DFT results

formula  symmetry  system  method  calculated bandgap [eV]  measured
Zn2NCl  P3m1  -  hybrid DFT (HSE06)  1.17  Zn2NCl (Pna21): band gap = 3.21 eV
Ba2HfSi2O8  P4bm, No. 100  -  hybrid DFT (HSE06)  6.03  -
Ru3PtRh2  P3m1, No. 156  (0001)-plane biaxial strain: -3%, cell clamped out of plane  DFT-LDA  0.00  -
Zr3GeO8  Amm2, No. 38  -  hybrid DFT (HSE06)  4.36  -
ordered WS0.5Se1.5  Pmn2_1, No. 31  (001) biaxial strain, ε = -2.25%  GW (G₀W₀@PBE)  1.20  -
GaN  -  uniaxial strain ∥ [1-100]: +2%  HSE06@PBE  2.79  unstrained GaN (hexagonal, P63mc): band gap = 3.44 eV (298 K)
Li2BiNbO6  R3, No. 146  (0001) biaxial strain, ε = -0.5%  revTPSS  1.66  -
Zr2WMo3N6  P3m1, No. 156  (11-20) biaxial strain, ε = -2%  DFT (r2SCAN)  0.00  -
A-type Y2O3  -  at 2.5 gigapascals  PBE+SOC  4.21  Y2O3 (Ia-3) at ambient pressure: band gap = 5.6 eV (approximate value)
Cu2GaAlO4  P-3m1, No. 164  -  B3LYP  3.31  CuAl0.5Ga0.5O2 (alloy, R-3m): band gap = 2.84 eV (optical absorption)
B1 NaH  -  (001) biaxial strain, ε = +2%  hybrid DFT (HSE06)  4.74  -
Ni3Cu3Sn2  R-3m, No. 166  at 16 gigapascals  DFT (PBE)  0.00  -